Relaxed structures from a DFT study of Co on Cu's site in Cu2O (Pn-3m)

They can include metastable forms and reference structures, such as a clean host or a free molecule. Learned potentials proposed many of the starting structures, and made any amorphous part.

A periodic cell (CoCu35O18, charge -2, net moment 2 μB), relaxed in HSE06 with forces of up to 0.21 eV/Å left:
54
Lattice="0 -4.2466 -8.4931 -8.4931 0 4.2466 -4.2466 8.4931 0" pbc="T T T"
O -3.16 1.086 -7.44
Cu -4.236 -2.13 -6.377
Cu -2.142 0.005 -6.369
Cu -4.215 2.171 -6.39
Cu -6.269 4.249 -6.404
O -5.308 -1.056 -5.342
O -1.113 -1.054 -5.276
O -9.461 3.184 -5.343
O -5.274 3.177 -5.265
Cu -6.365 -2.147 -4.299
Cu -8.509 -0.005 -4.283
Cu -10.688 2.282 -4.257
Co -8.419 -4.185 -4.198
Cu -2.152 -2.123 -4.208
Cu -4.256 -0.016 -4.246
Cu -6.362 2.107 -4.241
Cu -2.134 2.089 -4.232
Cu -8.439 4.231 -4.249
Cu -4.241 4.264 -4.208
O -7.449 1.037 -3.209
O -3.194 1.029 -3.164
O -7.384 -3.109 -3.105
O -7.439 5.301 -3.139
Cu -8.547 -2.114 -2.096
Cu -6.382 0.006 -2.124
Cu -2.103 0.043 -2.059
Cu -8.499 2.092 -2.131
Cu -4.234 2.122 -2.117
Cu -10.603 4.207 -2.137
Cu -6.352 4.246 -2.103
Cu -8.499 6.378 -2.098
Cu -4.183 6.452 -2.072
O -5.308 -1.035 -1.055
O -9.563 3.138 -1.057
O -5.271 3.2 -1.052
O -5.26 7.496 -1.012
Cu -8.502 0.004 -0.003
Cu -4.241 0.015 0.015
Cu -6.347 2.122 -0.013
Cu -2.031 2.064 0.019
Cu -8.49 4.225 -0.032
Cu -4.212 4.267 0.001
Cu -10.615 6.4 0.007
Cu -6.332 6.434 0.032
O -7.416 1.06 1.032
O -7.408 5.299 0.999
O -3.166 1.052 1.08
O -11.684 5.357 1.076
Cu -8.471 2.085 2.146
Cu -6.36 4.247 2.081
Cu -10.618 4.27 2.106
Cu -8.446 6.357 2.082
Cu -6.454 0.026 2.262
O -9.564 3.19 3.145

A periodic cell (CoCu35O18, charge +2, net moment 2 μB), relaxed in HSE06:
54
Lattice="0 -4.2466 -8.4931 -8.4931 0 4.2466 -4.2466 8.4931 0" pbc="T T T"
O -3.206 1.08 -7.463
Cu -4.229 -2.135 -6.407
Cu -2.143 0.017 -6.396
Cu -4.242 2.168 -6.416
Cu -6.328 4.239 -6.424
O -5.29 -1.077 -5.34
O -1.077 -1.046 -5.333
O -9.553 3.218 -5.277
O -5.282 3.21 -5.323
Cu -6.356 -2.131 -4.276
Cu -2.118 -2.101 -4.257
Cu -4.242 -0.011 -4.27
Cu -6.346 2.14 -4.264
Cu -8.465 0.004 -4.232
Cu -10.651 2.177 -4.242
Cu -8.477 4.277 -4.218
Cu -4.224 4.257 -4.24
O -7.418 -3.189 -3.185
O -7.411 1.093 -3.192
O -3.197 1.065 -3.209
O -7.394 5.334 -3.172
Cu -8.495 -2.112 -2.131
Cu -4.243 -2.123 -2.125
Cu -6.373 0.003 -2.139
Cu -2.132 0.018 -2.134
Cu -8.467 2.136 -2.11
Cu -4.267 2.112 -2.14
Cu -10.601 4.23 -2.115
Cu -6.36 4.246 -2.111
Cu -4.237 6.362 -2.117
O -5.339 -1.087 -1.078
O -5.322 3.156 -1.058
O -5.313 7.438 -1.064
O -9.537 3.182 -1.04
Cu -8.507 -0.009 -0.007
Cu -4.256 -0.03 -0.031
Cu -10.614 2.124 -0.001
Cu -6.386 2.109 0.015
Cu -2.081 2.069 -0.007
Cu -4.267 4.244 -0.017
Cu -8.491 4.259 0.02
Cu -10.614 6.349 0.009
Cu -6.376 6.379 0.026
O -3.179 1.028 1.027
O -7.449 1.039 1.075
O -11.655 5.294 1.086
O -7.442 5.324 1.089
Cu -10.589 4.231 2.148
Cu -6.366 4.247 2.121
Cu -6.403 0.008 2.175
Cu -8.49 2.079 2.168
Cu -8.504 6.382 2.156
O -9.526 3.167 3.215
Co -8.49 0.002 4.245

A periodic cell (CoCu35O18, charge -2, net moment 2 μB), relaxed in HSE06:
54
Lattice="0 -4.2466 -8.4931 -8.4931 0 4.2466 -4.2466 8.4931 0" pbc="T T T"
O -3.167 1.066 -7.409
Cu -4.237 -2.125 -6.382
Cu -2.12 -0.025 -6.38
Cu -4.246 2.205 -6.413
Cu -6.289 4.23 -6.418
O -5.29 -1.052 -5.331
O -1.062 -1.109 -5.342
O -9.54 3.207 -5.315
O -5.299 3.187 -5.236
Cu -6.4 -2.155 -4.354
Cu -8.505 -0.017 -4.269
Co -8.49 -4.243 -4.246
Cu -2.127 -2.131 -4.249
Cu -4.236 -0.007 -4.245
Cu -6.373 2.12 -4.212
Cu -2.121 2.122 -4.245
Cu -10.654 2.184 -4.244
Cu -8.476 4.247 -4.244
Cu -4.233 4.265 -4.203
O -7.386 -3.186 -3.2
O -7.453 1.036 -3.191
O -3.185 1.066 -3.182
O -7.426 5.309 -3.172
Cu -8.537 -2.204 -2.168
Cu -4.24 -2.12 -2.124
Cu -6.364 0.004 -2.133
Cu -2.083 0.045 -2.119
Cu -8.502 2.107 -2.126
Cu -4.234 2.138 -2.119
Cu -10.646 4.201 -2.127
Cu -6.369 4.243 -2.115
Cu -4.195 6.448 -2.087
O -5.303 -1.058 -1.077
O -9.55 3.177 -1.06
O -5.284 3.21 -1.055
O -5.337 7.432 -1.049
Cu -8.501 -0.021 -0.049
Cu -4.256 0.005 -0.001
Cu -6.363 2.126 -0.034
Cu -2.074 2.061 -0.005
Cu -8.498 4.255 -0.003
Cu -4.229 4.266 0.018
Cu -10.603 6.379 -0.004
Cu -6.33 6.406 0.104
O -7.437 1.055 0.988
O -3.192 1.044 1.069
O -7.446 5.306 1.078
O -11.67 5.355 1.085
Cu -10.614 4.274 2.128
Cu -6.368 4.25 2.12
Cu -8.496 6.377 2.133
Cu -6.438 0.019 2.166
Cu -8.489 2.041 2.164
O -9.566 3.184 3.157

A periodic cell (CoCu35O18, charge +1, net moment 3 μB), relaxed in DD-RSH-CAM:
54
Lattice="0 -4.2466 -8.4931 -8.4931 0 4.2466 -4.2466 8.4931 0" pbc="T T T"
O -3.206 1.09 -7.465
Cu -4.24 -2.142 -6.405
Cu -2.151 0.027 -6.387
Cu -4.25 2.151 -6.401
Cu -6.339 4.244 -6.415
O -5.299 -1.082 -5.342
O -1.082 -1.049 -5.345
O -9.551 3.214 -5.281
O -5.284 3.215 -5.332
Cu -6.353 -2.13 -4.262
Cu -4.253 -0.01 -4.271
Cu -6.344 2.142 -4.265
Cu -2.122 -2.092 -4.246
Cu -8.46 0.005 -4.241
Cu -10.642 2.173 -4.246
Cu -4.213 4.248 -4.237
Cu -8.478 4.275 -4.212
O -7.41 -3.182 -3.164
O -7.418 1.097 -3.193
O -3.205 1.068 -3.21
O -7.394 5.33 -3.162
Cu -6.372 0.004 -2.152
Cu -2.144 0.009 -2.15
Cu -8.503 -2.116 -2.125
Cu -4.243 -2.122 -2.125
Cu -8.474 2.132 -2.113
Cu -4.26 2.116 -2.135
Cu -10.589 4.239 -2.099
Cu -6.362 4.245 -2.097
Cu -4.228 6.364 -2.125
O -5.339 -1.081 -1.087
O -5.316 3.151 -1.056
O -5.321 7.429 -1.087
O -9.529 3.18 -1.038
Cu -8.518 -0.001 -0.012
Cu -4.253 -0.027 -0.037
Cu -10.613 2.124 -0.001
Cu -6.389 2.106 0.017
Cu -2.091 2.074 -0.003
Cu -4.272 4.242 -0.008
Cu -8.479 4.258 0.022
Cu -10.61 6.34 -0.004
Cu -6.379 6.377 0.012
O -3.181 1.033 1.032
O -7.448 1.032 1.084
O -11.649 5.297 1.094
O -7.432 5.33 1.092
Cu -10.581 4.22 2.138
Cu -6.366 4.247 2.122
Cu -6.392 0.003 2.167
Cu -8.483 2.096 2.153
Cu -8.492 6.389 2.155
O -9.526 3.158 3.216
Co -8.489 0 4.245

A periodic cell (CoCu35O18, net moment 2 μB), relaxed in DD-RSH-CAM:
54
Lattice="0 -4.2466 -8.4931 -8.4931 0 4.2466 -4.2466 8.4931 0" pbc="T T T"
O -3.178 1.059 -7.43
Cu -4.251 -2.124 -6.379
Cu -2.128 0 -6.36
Cu -4.243 2.132 -6.376
Cu -6.355 4.238 -6.388
O -5.298 -1.054 -5.321
O -1.067 -1.062 -5.303
O -9.539 3.187 -5.313
O -5.308 3.181 -5.297
Cu -6.368 -2.125 -4.274
Cu -8.489 0.001 -4.251
Cu -4.246 0.004 -4.25
Co -8.489 -4.245 -4.247
Cu -2.129 -2.118 -4.243
Cu -10.622 2.146 -4.242
Cu -6.364 2.114 -4.242
Cu -4.236 4.242 -4.246
Cu -8.485 4.252 -4.242
O -7.415 -3.171 -3.169
O -7.433 1.062 -3.181
O -3.192 1.071 -3.191
O -7.426 5.314 -3.174
Cu -8.513 -2.127 -2.122
Cu -4.243 -2.122 -2.124
Cu -6.364 0.003 -2.129
Cu -2.12 0.024 -2.124
Cu -8.489 2.116 -2.119
Cu -4.245 2.131 -2.129
Cu -10.61 4.223 -2.124
Cu -6.37 4.245 -2.119
Cu -4.219 6.375 -2.128
O -5.306 -1.065 -1.075
O -9.542 3.174 -1.056
O -5.3 3.186 -1.068
O -5.315 7.419 -1.08
Cu -8.497 0.005 -0.003
Cu -4.247 -0.003 -0.006
Cu -10.614 2.123 -0.001
Cu -6.369 2.134 -0.007
Cu -2.109 2.101 -0.007
Cu -8.487 4.244 0.001
Cu -4.244 4.247 0.002
Cu -10.603 6.366 -0.007
Cu -6.363 6.374 0.024
O -7.425 1.065 1.049
O -3.193 1.061 1.065
O -11.666 5.309 1.053
O -7.436 5.304 1.069
Cu -6.376 0.009 2.138
Cu -8.489 2.115 2.127
Cu -10.604 4.248 2.111
Cu -6.367 4.248 2.121
Cu -8.482 6.373 2.129
O -9.554 3.188 3.18

A periodic cell (CoCu35O18, charge +2), relaxed in DD-RSH-CAM with forces of up to 0.20 eV/Å left:
54
Lattice="0 -4.2466 -8.4931 -8.4931 0 4.2466 -4.2466 8.4931 0" pbc="T T T"
O -3.218 1.093 -7.487
Cu -4.238 2.196 -6.455
Cu -6.311 4.244 -6.454
Cu -4.243 -2.144 -6.427
Cu -2.155 0.02 -6.41
O -1.077 -1.051 -5.362
O -5.264 3.23 -5.354
O -5.303 -1.093 -5.349
O -9.553 3.227 -5.266
Cu -6.369 -2.15 -4.273
Cu -4.256 -0.018 -4.276
Cu -10.678 2.209 -4.25
Cu -6.333 2.17 -4.266
Co -8.489 -4.244 -4.246
Cu -2.104 -2.092 -4.25
Cu -8.455 0.015 -4.231
Cu -8.474 4.287 -4.204
Cu -4.221 4.258 -4.224
O -7.457 -3.25 -3.221
O -7.399 1.105 -3.201
O -3.207 1.069 -3.214
O -7.386 5.343 -3.163
Cu -8.485 -2.13 -2.139
Cu -6.385 0.005 -2.134
Cu -2.141 0.019 -2.14
Cu -8.463 2.127 -2.102
Cu -4.273 2.117 -2.148
Cu -10.592 4.231 -2.109
Cu -6.356 4.243 -2.107
Cu -8.49 6.37 -2.122
Cu -4.242 6.376 -2.104
O -5.348 -1.091 -1.083
O -5.33 3.14 -1.05
O -9.527 3.18 -1.037
O -5.274 7.5 -1.03
Cu -8.51 -0.014 -0.026
Cu -4.257 -0.038 -0.042
Cu -2.053 2.031 -0.01
Cu -10.614 2.123 -0.005
Cu -6.399 2.083 0.023
Cu -4.279 4.234 -0.019
Cu -8.478 4.266 0.025
Cu -10.631 6.338 0
Cu -6.363 6.407 0.027
O -3.174 1.023 1.019
O -7.468 1.012 1.102
O -11.656 5.298 1.112
O -7.428 5.344 1.096
Cu -6.367 4.247 2.121
Cu -6.415 0.006 2.204
Cu -8.487 2.052 2.208
Cu -10.582 4.225 2.163
Cu -8.492 6.392 2.172
O -9.514 3.155 3.236

A periodic cell (CoCu35O18, charge -2), relaxed in DD-RSH-CAM:
54
Lattice="0 -4.2466 -8.4931 -8.4931 0 4.2466 -4.2466 8.4931 0" pbc="T T T"
O -3.177 1.061 -7.439
Cu -4.245 -2.132 -6.388
Cu -2.155 -0.01 -6.377
Cu -4.221 2.194 -6.41
Cu -6.254 4.242 -6.423
O -1.119 -1.057 -5.286
O -5.291 -1.041 -5.349
O -9.465 3.185 -5.335
O -5.274 3.178 -5.244
Cu -6.36 -2.117 -4.283
Cu -8.509 0.026 -4.279
Cu -4.25 0.011 -4.267
Cu -8.435 4.238 -4.255
Co -8.433 -4.188 -4.201
Cu -2.151 -2.117 -4.207
Cu -6.36 2.116 -4.226
Cu -2.127 2.089 -4.224
Cu -10.711 2.292 -4.244
Cu -4.226 4.258 -4.208
O -7.437 1.045 -3.194
O -3.206 1.044 -3.166
O -7.348 -3.1 -3.073
O -7.436 5.307 -3.141
Cu -8.511 -2.098 -2.085
Cu -4.256 -2.117 -2.105
Cu -6.381 -0.015 -2.133
Cu -2.118 0.03 -2.079
Cu -8.49 2.09 -2.124
Cu -4.24 2.122 -2.115
Cu -10.581 4.23 -2.09
Cu -6.354 4.258 -2.102
Cu -4.205 6.436 -2.092
O -5.305 -1.041 -1.06
O -5.286 3.193 -1.067
O -9.541 3.126 -1.042
O -5.299 7.458 -1.042
Cu -8.52 0.01 -0.018
Cu -4.256 0.015 0.023
Cu -1.987 2.029 0.004
Cu -6.356 2.114 -0.029
Cu -8.482 4.202 -0.002
Cu -4.208 4.23 -0.001
Cu -10.617 6.398 -0.005
Cu -6.349 6.404 0.017
O -7.428 1.059 1.005
O -7.422 5.292 1.02
O -3.175 1.054 1.077
O -11.678 5.358 1.068
Cu -10.616 4.295 2.117
Cu -6.352 4.253 2.083
Cu -8.434 6.372 2.101
Cu -8.472 2.06 2.179
Cu -6.454 0.035 2.254
O -9.556 3.227 3.141

A periodic cell (CoCu35O18, charge +2, net moment 2 μB), relaxed in DD-RSH-CAM:
54
Lattice="0 -4.2466 -8.4931 -8.4931 0 4.2466 -4.2466 8.4931 0" pbc="T T T"
Co -4.256 4.236 -8.481
O -3.194 1.08 -7.451
Cu -4.231 -2.128 -6.39
Cu -2.142 0.029 -6.36
Cu -4.247 2.144 -6.402
Cu -6.345 4.241 -6.402
O -5.306 -1.076 -5.342
O -1.053 -1.038 -5.307
O -9.558 3.204 -5.291
O -5.287 3.2 -5.334
Cu -6.352 -2.133 -4.266
Cu -8.469 0.003 -4.252
Cu -4.257 -0.011 -4.267
Cu -6.345 2.128 -4.263
Cu -4.208 4.237 -4.255
Cu -2.128 -2.088 -4.235
Cu -2.111 2.101 -4.244
Cu -10.635 2.161 -4.237
Cu -8.485 4.267 -4.22
O -7.403 -3.189 -3.172
O -7.427 1.089 -3.185
O -3.194 1.056 -3.2
O -7.402 5.323 -3.168
Cu -8.491 -2.109 -2.137
Cu -6.382 0.003 -2.146
Cu -2.15 -0.009 -2.138
Cu -8.472 2.125 -2.102
Cu -4.247 2.121 -2.138
Cu -10.588 4.235 -2.103
Cu -6.366 4.249 -2.099
Cu -4.253 6.336 -2.119
Cu -8.494 6.362 -2.124
O -5.333 -1.07 -1.077
O -5.301 3.166 -1.07
O -5.331 7.419 -1.079
O -9.536 3.17 -1.04
Cu -8.428 -0.044 -0.018
Cu -4.233 -0.005 -0.027
Cu -6.373 2.134 0.016
Cu -2.093 2.082 -0.008
Cu -4.263 4.246 -0.004
Cu -8.503 4.265 0.015
Cu -10.66 6.431 -0.002
Cu -6.391 6.365 0.01
O -7.443 1.038 1.075
O -3.169 1.055 1.052
O -11.642 5.321 1.052
O -7.459 5.325 1.087
Cu -8.495 2.103 2.144
Cu -10.585 4.227 2.108
Cu -6.378 4.248 2.117
Cu -8.509 6.385 2.145
Cu -6.38 0.005 2.157
O -9.545 3.167 3.202

A periodic cell (CoCu35O18, charge -2, net moment 2 μB), relaxed in DD-RSH-CAM:
54
Lattice="0 -4.2466 -8.4931 -8.4931 0 4.2466 -4.2466 8.4931 0" pbc="T T T"
O -3.172 1.069 -7.42
Cu -4.238 -2.125 -6.377
Cu -2.124 -0.012 -6.373
Cu -4.244 2.146 -6.369
Cu -6.348 4.239 -6.373
O -5.288 -1.053 -5.328
O -1.076 -1.084 -5.311
O -9.536 3.202 -5.314
O -5.299 3.188 -5.269
Cu -6.36 -2.132 -4.286
Cu -8.505 -0.009 -4.264
Cu -4.243 0.006 -4.253
Co -8.487 -4.246 -4.247
Cu -2.132 -2.133 -4.24
Cu -10.606 2.136 -4.247
Cu -6.371 2.124 -4.222
Cu -8.481 4.25 -4.244
Cu -4.239 4.257 -4.221
O -7.41 -3.177 -3.175
O -7.45 1.042 -3.196
O -3.195 1.072 -3.188
O -7.432 5.305 -3.169
Cu -8.504 -2.133 -2.127
Cu -4.242 -2.121 -2.125
Cu -6.371 0.001 -2.133
Cu -2.133 0.017 -2.122
Cu -8.493 2.108 -2.125
Cu -4.241 2.138 -2.12
Cu -10.597 4.23 -2.125
Cu -6.362 4.246 -2.115
Cu -4.227 6.38 -2.125
O -5.298 -1.055 -1.079
O -9.539 3.172 -1.057
O -5.285 3.204 -1.051
O -5.316 7.424 -1.074
Cu -8.494 -0.012 -0.03
Cu -4.251 0 -0.003
Cu -10.614 2.122 0.001
Cu -6.364 2.122 -0.025
Cu -2.124 2.111 -0.002
Cu -8.491 4.242 0.005
Cu -4.228 4.257 0.014
Cu -10.599 6.381 -0.012
Cu -6.37 6.382 0.036
O -7.435 1.055 1.021
O -3.196 1.048 1.067
O -11.656 5.33 1.057
O -7.447 5.305 1.076
Cu -6.381 0.009 2.122
Cu -8.49 2.1 2.12
Cu -6.368 4.249 2.12
Cu -10.609 4.261 2.121
Cu -8.495 6.375 2.127
O -9.561 3.18 3.168
